DFT results

1. calcium beryllium germanide (Ca₃Be₂Ge₄) (#12): r²SCAN theoretical band gap 0.00 eV
2. magnesium zinc platinum oxide (MgZnPtO₄) (#91): DD-r2SCANH with spin-orbit coupling theoretical band gap 4.06 eV
3. copper zinc gallium sulfide (CuZn₂GaS₄) (#121): DD-r2SCANH with spin-orbit coupling theoretical band gap 2.97 eV
4. Cd₃SeS₂ (#44): r²SCAN theoretical band gap 1.30 eV
5. InSb₃S₆ (#160): HSE06+D3 theoretical band gap 0.82 eV
6. Ge₅Te₆ (#163): HSE theoretical band gap 0.23 eV
7. Bi₂SbTe₃ (#164): r2SCAN+rVV10 theoretical band gap 0.00 eV
8. wolframite-type ScTaO4 (P2/c): TASK theoretical band gap 5.24 eV
9. calcium gold germanide (Ca₄Au₅Ge₃) (#6): r2SCAN+rVV10 theoretical band gap 0.00 eV
10. Sn₃Se₃S (#11): HSE theoretical band gap 0.16 eV
11. Ag₂Al₂Te₃Se (#5), start: HSE06: G0W0 from HSE06 with spin-orbit coupling theoretical band gap 2.36 eV
12. wurtz-stannite Ag₂CdSiS₄: DD-r2SCANH with spin-orbit coupling theoretical band gap 2.66 eV [observed: band gap = 2.56 eV (powder, diffuse reflectance)]